DFT results

At the HSE06@PBE level, a neutral oxygen monovacancy (site 4 of 6) in Mg2CdZn3O6 (P3m1) (36-atom host supercell) shows a calculated maximum gap around the Fermi energy of 1.470 eV and a calculated energy gap between occupied and unoccupied states of 1.470 eV.
At the SCAN level, Al2PAs (P3m1) shows a calculated maximum gap around the Fermi energy of 1.951 eV and a calculated energy gap between occupied and unoccupied states of 1.951 eV.
At the PBE level, Si-I shows a calculated maximum gap around the Fermi energy of 0.610 eV and a calculated energy gap between occupied and unoccupied states of 0.610 eV. When Si (Fd-3m) is measured, the band gap is 1.09 eV (cubic, 300 K).
At the PBEsol+D3 level, a neutral S interstitial in Au2S (Pn-3m) (24-atom cell) shows a calculated maximum gap around the Fermi energy of 0.544 eV and a calculated energy gap between occupied and unoccupied states of 0.000 eV.
At the HSEsol level, a neutral tellurium-on-selenium antisite defect in ordered PbSe0.5Te0.5 (R-3m) (28-atom host supercell) shows a calculated maximum gap around the Fermi energy of 0.949 eV and a calculated energy gap between occupied and unoccupied states of 0.949 eV. Measurements on undoped PbSe0.5Te0.5 (alloy, Fm-3m) find a band gap of 0.3 eV (300 K, optical gap).
According to LDA, a neutral selenium-on-tellurium antisite defect in MoSeTe (P-6m2) (biaxial ε∥ = -0.75% on (0001), 24 atoms/cell) has a calculated maximum gap around the Fermi energy of 0.642 eV and a calculated energy gap between occupied and unoccupied states of 0.642 eV.
At the PBEsol level, substitutional chlorine on the selenium site (site 2 of 2) in ordered PbS0.4Se0.6 (C2/m) (Cl doping level: 16.7%) shows a calculated maximum gap around the Fermi energy of 0.206 eV and a calculated energy gap between occupied and unoccupied states of 0.000 eV.
According to r²SCANh, a neutral nitrogen monovacancy in NaNCO (R3m) (52-atom host supercell) has a calculated maximum gap around the Fermi energy of 4.815 eV, a calculated energy gap between occupied and unoccupied states of 0.000 eV, a total magnetization of the cell of 1 Bohr magnetons and a highest spin moment of any atom of 0.172 Bohr magnetons.